Computed values

1. Pb5S2I6 in C2/m: vdW-DF-cx lattice constant a 14.261 Å, lattice constant b 4.418 Å, lattice constant c 14.550 Å, cell angle β 97.93 degrees [observed: a = 14.338, b = 4.437, c = 14.552 Å (single crystal, single-crystal X-ray diffraction, on the paper's own axes)]
2. ErSi in Cmcm: HSE06+D3 lattice constant a 4.161 Å, lattice constant b 10.257 Å, lattice constant c 3.722 Å [observed: a = 4.195, b = 10.353, c = 3.779 Å (diffraction, on the paper's own axes)]
3. corundum-type rhodium sesquioxide: SCAN lattice constant a 5.132 Å, lattice constant c 13.863 Å [observed: a = 5.108, c = 13.87 Å (corundum, low-temperature modification)]
4. wolframite-type magnesium molybdate in P2/c: PBE+D3 formation energy -2.31 eV per atom [observed: MgMoO4 (C2/m): formation enthalpy = -329.9 kcal/mol (298 K)]
5. wurtzite aluminum nitride, using the r²SCAN-relaxed structure: evGW0 calculated least direct gap 6.56 eV [observed: band gap = 5.9 eV (hexagonal, 293 K)]
6. β-cadmium diphosphide: PBE0 lattice constant a 5.318 Å, lattice constant c 19.842 Å [observed: a = 5.29, c = 19.74 Å (tetragonal, ZnP2 type)]
7. tetraiodosilane in Pa-3: optB86b-vdW formation energy -0.32 eV per atom [observed: formation enthalpy = -47.6 kcal/mol (298 K)]
8. AgAsSe2 in R-3m: r2SCAN meta-GGA volume 21.4 Å³ per atom [observed: volume = 22.54 Å³/atom (diffraction)]
9. brucite magnesium dihydroxide in P-3m1: r2SCAN0 highest phonon at Γ with LO-TO splitting 3978 cm⁻¹
10. calcium tantalum oxynitride in Pmc21: HSEsol calculated band gap 2.60 eV [observed: CaTaO2N (perovskite, Pnma): optical gap = 2.4 eV (powder, from absorption onset wavelength, diffuse reflectance)]
11. potassium tetraborate in P-1: DFT (PBE) volume 12.5 Å³ per atom [observed: volume = 11.92 Å³/atom (diffraction)]
12. Ni3TeO6 in R3: DFT-LDA formation energy -1.02 eV per atom [observed: formation enthalpy = -1265 kJ/mol (powder, 298 K, transpiration vapour pressure)]
13. strontium azide in Fddd: revPBE+D3 static dielectric constant 6.9 [observed: static permittivity = 8.3]
14. BaH2 in Pnma: r2SCAN meta-GGA calculated band gap 3.30 eV
15. tetragonal neodymium vanadate: DFT (PBE) volume 14.8 Å³ per atom [observed: volume = 14.39 Å³/atom (diffraction)]
16. Pb4Ga4GeS12 in P-421c: HSE06 hybrid DFT formation energy -0.67 eV per atom